{"compound": "Zr2La2O5Te2", "space_group": "I4/mmm, #139", "system": "under 3 GPa pressure", "method": "CAM-B3LYP", "computed Eg (direct) [eV]": 4.269}
{"compound": "Al6AsP3Sb2", "space_group": "P1, #1", "method": "PET-MAD-S 1.6+D3(BJ) (machine-learned potential)", "formation energy per atom [eV atom⁻¹]": -0.5}
{"compound": "CuLiHf4", "space_group": "Cmmm, #65", "method": "PET-OMat-S (machine-learned potential)", "K0 [GPa]": 86}
{"compound": "Ga3PdIr2", "space_group": "P4/mmm, #123", "system": "shear strain of +4.5% between the [100] and [001] directions", "method": "r2SCAN meta-GGA", "average distance from each atom to its closest neighbor [Å]": 2.597, "shortest center-to-vertex distance in the Ga coordination polyhedron [Å]": 2.586, "longest Ga–neighbour distance in the first coordination sphere [Å]": 3.245}
{"compound": "ZrTiTe4", "space_group": "P2/m", "system": "+2.4% biaxial strain in the (100) plane", "method": "HSE06+D3(BJ)", "DOS within ~0.2 eV of EF [states/eV per atom]": 0.237, "elastic strain energy [meV/atom]": 10.25, "avg. in-plane stress (+ = tension) [GPa]": 2.388}
{"compound": "ordered Sn0.5Ge0.5", "space_group": "P63mc, #186", "system": "+1% [0001] uniaxial strain", "method": "r2SCAN meta-GGA", "DOS within ~0.2 eV of EF [states/eV per atom]": 0.016, "elastic strain energy [meV/atom]": 0.884, "axial stress under uniaxial loading (tensile positive) [GPa]": 1.174}
{"compound": "SnCd4S5", "space_group": "I4/mmm, #139", "method": "HSE06 hybrid DFT", "V/N [A^3/atom]": 21}
{"compound": "ZnBe3Se4", "space_group": "P-43m, #215", "system": "(110) plane strained biaxially by +1%", "method": "HSE06 hybrid DFT", "computed Eg [eV]": 3.5}
{"compound": "OsO4", "space_group": "I-42m", "method": "PET-OMat-S+D3(BJ) (machine-learned potential)", "minimum optical phonon frequency ω_min at the Γ point (imaginary modes negative) [cm-1]": 92.05}
{"compound": "Zn4S3O", "space_group": "P-43m, #215", "method": "r2SCAN meta-GGA", "ρ [g/cm³]": 4.470, "average distance from each atom to its closest neighbor [Å]": 2.145, "unit cell dimension a [Å]": 5.178, "avg. distance from S to its 4 NNs [Å]": 2.317, "avg. distance from O to its 4 NNs [Å]": 2.041}
{"compound": "SrTiO3", "space_group": "R-3", "method": "MS-B86bl", "formation energy per atom [eV atom⁻¹]": -3.0, "measured": "SrTiO3 (Pm-3m): formation enthalpy -1671 kJ/mol (298 K, Kubaschewski's thermochemical tables)"}
{"compound": "Cd4Zn2Se2Te3S", "space_group": "P1", "system": "-1% biaxial strain in the (100) plane", "method": "DFT (PBEsol)", "minimum optical phonon frequency ω_min at the Γ point (imaginary modes negative) [cm-1]": 33.39}
{"compound": "LaLiNBr", "space_group": "R3m, #160", "method": "DFT (PBEsol)", "remark": "without LO-TO splitting", "maximum zone-center phonon frequency (no LO-TO splitting) [cm-1]": 596}
{"compound": "ordered CdSe0.6Te0.4", "space_group": "Imm2, #44", "system": "with the lattice vectors of Hg5Se3Te2", "method": "DFT (PBEsol)", "minimum optical phonon frequency ω_min at the Γ point (imaginary modes negative) [cm-1]": 31.05}
{"compound": "Ga2S2Te", "space_group": "Cc", "system": "+3% uniaxial strain along [100]", "method": "GW (G₀W₀@PBEsol)", "computed Eg [eV]": 2.8}
{"compound": "AuAg4Sb", "space_group": "P2/m", "method": "r2SCAN meta-GGA", "unit cell dimension a [Å]": 4.100, "cell length b [Å]": 4.148, "unit cell dimension c [Å]": 6.887, "ρ [g/cm³]": 11.13, "average distance from each atom to its closest neighbor [Å]": 2.903, "avg. distance from Sb to its 12 NNs [Å]": 3.015}